Computed values

When Ti$_{2}$Se$_{3}$Te (P$\bar{6}$m2, #187) (uniaxially strained by +2.4% along [0001]) is calculated with HSEsol, the N(E) within ~0.4 eV of E$_{F}$ is 0.297 states/eV per atom. When Al$_{6}$Te$_{7}$Se (Pm, #6) (at a pressure of 2 GPa) is calculated with rev-vdW-DF2, the N(E) within ~0.4 eV of E$_{F}$ is 0.207 states/eV per atom. We ran vdW-DF on CaZn$_{7}$O$_{12}$ (Im$\bar{3}$, #204) and found that its N(E) within ~0.4 eV of E$_{F}$ is 0.870 states/eV per atom. When TaPt$_{4}$S$_{7}$Se$_{3}$ (P3m1, #156) is calculated with r²SCAN+rVV10, the N(E) within ~0.4 eV of E$_{F}$ is 0.219 states/eV per atom. When YZnSb (P63/mmc) is calculated with r2SCAN, the N(E) within ~0.4 eV of E$_{F}$ is 0.530 states/eV per atom. When Au$_{6}$InSn (Fmmm, #69) is calculated with LDA, the N(E) within ~0.4 eV of E$_{F}$ is 0.328 states/eV per atom. When Co$_{4}$SSe$_{2}$Te (C222, #21) is calculated with r2SCAN, the N(E) within ~0.4 eV of E$_{F}$ is 0.813 states/eV per atom. We ran HSEsol on MgMnRh$_{2}$ (R$\bar{3}$m, #166) and found that its N(E) within ~0.4 eV of E$_{F}$ is 0.346 states/eV per atom and its maximum spin magnetic moment on a single atom is 4.210 μ_B. When CrRu$_{2}$MgZn (Pmmn, #59) is calculated with r2SCAN, the N(E) within ~0.4 eV of E$_{F}$ is 0.683 states/eV per atom. When Fe$_{5}$Co$_{2}$Ni$_{5}$ (C2/m, #12) (+1.12% shear, axes [010] and [001]) is calculated with r2SCAN, the N(E) within ~0.4 eV of E$_{F}$ is 0.647 states/eV per atom, the spin polarization near the Fermi level is -59.39 %, the maximum spin magnetic moment on a single atom is 3.044 μ_B, the total energy per atom referenced to zero strain is 0.533 meV per atom and the shear stress σ$_{s}$ is 1.361 GPa. When WCrSi$_{4}$C$_{6}$ (P3m1, #156) is calculated with r2SCAN, the N(E) within ~0.4 eV of E$_{F}$ is 0.194 states/eV per atom, the spin polarization near the Fermi level is 15.22 % and the maximum spin magnetic moment on a single atom is 2.240 μ_B. When GePb$_{8}$C$_{3}$ (P3m1, #156) (ε$_{biax}$ = -0.5% in the (0001) plane) is calculated with HSE06, the N(E) within ~0.4 eV of E$_{F}$ is 0.335 states/eV per atom. When SnP4S7 (P-3m1) is calculated with rev-vdW-DF2, the N(E) within ~0.4 eV of E$_{F}$ is 0.266 states/eV per atom. When Y$_{2}$Ni$_{6}$AlTl$_{3}$ (C2/m, #12) (ε$_{biax}$ = +2% in the (100) plane) is calculated with r2SCAN, the N(E) within ~0.4 eV of E$_{F}$ is 0.824 states/eV per atom, the total energy per atom referenced to zero strain is 4.425 meV per atom and the direction-averaged in-plane stress σ$_{ip}$ (positive for tension) is 2.039 GPa. We ran r2SCAN on Ru6HfGe4 (P-6m2) and found that its N(E) within ~0.4 eV of E$_{F}$ is 0.837 states/eV per atom, its Voigt–Reuss–Hill shear modulus is 79.55 GPa, its Hill Young's modulus E$_{H}$ is 213.5 GPa, its C11 is 321.1 GPa, its C12 is 180.9 GPa and its C13 is 180.2 GPa. When MoFeIrGe (R3m, #160) is calculated with r2SCAN, the N(E) within ~0.4 eV of E$_{F}$ is 0.554 states/eV per atom and the maximum spin magnetic moment on a single atom is 2.924 μ_B. We ran PBEsol on Pt10CdIn (Cmmm) (+1.6% biaxial strain in the (001) plane) and found that its N(E) within ~0.4 eV of E$_{F}$ is 0.858 states/eV per atom, its total energy per atom referenced to zero strain is 4.781 meV per atom and its direction-averaged in-plane stress σ$_{ip}$ (positive for tension) is 2.948 GPa. When Al$_{2}$P$_{4}$N$_{3}$As$_{3}$ (Amm2, #38) (using the Al$_{2}$B$_{4}$N$_{3}$As$_{3}$ cell parameters) is calculated with LDA, the N(E) within ~0.4 eV of E$_{F}$ is 0.292 states/eV per atom. We ran PBEsol+D3(BJ) on C$_{10}$H$_{4}$Bi$_{2}$S$_{2}$ (P2$_{1}$/c, #14) (under biaxial strain of +2% in the (001) plane, other dimensions fixed) and found that its N(E) within ~0.4 eV of E$_{F}$ is 0.105 states/eV per atom. When Ca$_{2}$CoNi$_{3}$ (C2/m, #12) (using the Ca$_{2}$CoPt$_{3}$ cell parameters) is calculated with LDA, the N(E) within ~0.4 eV of E$_{F}$ is 1.246 states/eV per atom and the maximum spin magnetic moment on a single atom is 1.327 μ_B. In experiments on unstrained MnB2 (P6/mmm), the ordered moment is 2.6 μB (powder, for Mn, neutron diffraction). When MnB$_{2}$ (P6/mmm, #191) (uniaxially strained by +1.2% along [0001]) is calculated with LDA, the N(E) within ~0.4 eV of E$_{F}$ is 0.320 states/eV per atom, the maximum spin magnetic moment on a single atom is 1.949 μ_B, the magnetocrystalline anisotropy energy E$_{MCA}$ (positive favors an easy axis) is -0.032 meV per atom, the E$_{MCA}$/V (easy axis positive) is -0.712 MJ/m³, the orbital moment m$_{orb}$ of the most strongly magnetic element is 0.006 μ_B and the total energy per atom referenced to zero strain is 1.005 meV per atom. We ran LDA on Ge$_{5}$S$_{6}$ (R$\bar{3}$m, #166) and found that its N(E) within ~0.4 eV of E$_{F}$ is 0.383 states/eV per atom. We ran rVV10 on Ni$_{2}$CoCuIn$_{8}$ (P422, #89) (using the Ni$_{2}$AgCuIn$_{8}$ cell parameters) and found that its N(E) within ~0.4 eV of E$_{F}$ is 0.615 states/eV per atom. We ran PBEsol on Ruddlesden–Popper Sr$_{3}$V$_{2}$O$_{7}$ (at a pressure of 1.5 GPa) and found that its N(E) within ~0.4 eV of E$_{F}$ is 0.296 states/eV per atom and its maximum spin magnetic moment on a single atom is 0.033 μ_B. We ran PBEsol on Ag$_{2}$InSeS$_{2}$ (Cc, #9) (ε$_{biax}$ = +3% in the (001) plane) (remark: doubtful: the average over energy may be far from the value at the Fermi level itself, and can even change the other way) and found that its N(E) within ~0.4 eV of E$_{F}$ is 0.465 states/eV per atom. When CuInSbTe$_{4}$ (Imma, #74) is calculated with HSE06, the N(E) within ~0.4 eV of E$_{F}$ is 0.379 states/eV per atom. When Pd$_{4}$Cu$_{3}$Ga (Cmmm, #65) (Cmmm ordered phase, 42% dissimilar pairs) is calculated with PBEsol, the N(E) within ~0.4 eV of E$_{F}$ is 0.266 states/eV per atom and the energy per atom referenced to the I4/mmm atomic arrangement is 5.828 meV per atom. When Hf$_{2}$Zr$_{2}$NbS$_{10}$ (P3m1, #156) (at a pressure of 0.5 GPa) is calculated with HSE06+D3(BJ), the N(E) within ~0.4 eV of E$_{F}$ is 0.130 states/eV per atom. When RuSn$_{4}$ (P3$_{1}$21, #152) is calculated with PBEsol, the N(E) within ~0.4 eV of E$_{F}$ is 0.466 states/eV per atom, the Voigt–Reuss–Hill shear modulus is 37.72 GPa, the Hill Young's modulus E$_{H}$ is 98.72 GPa, the C11 is 122.7 GPa, the C12 is 60.19 GPa and the C13 is 63.10 GPa. When BaPb$_{3}$ (R$\bar{3}$m, #166) (ε$_{biax}$ = -1.6% in the (0001) plane) is calculated with PBEsol, the N(E) within ~0.4 eV of E$_{F}$ is 0.482 states/eV per atom, the total energy per atom referenced to zero strain is 3.929 meV per atom and the direction-averaged in-plane stress σ$_{ip}$ (positive for tension) is -1.173 GPa. When Ag$_{3}$Rh$_{3}$Ni$_{6}$Al$_{4}$ (Cm, #8) is calculated with PBEsol, the N(E) within ~0.4 eV of E$_{F}$ is 0.895 states/eV per atom. We ran HSE06 on AuCu$_{2}$GaS$_{4}$ (C2, #5) and found that its N(E) within ~0.4 eV of E$_{F}$ is 0.448 states/eV per atom.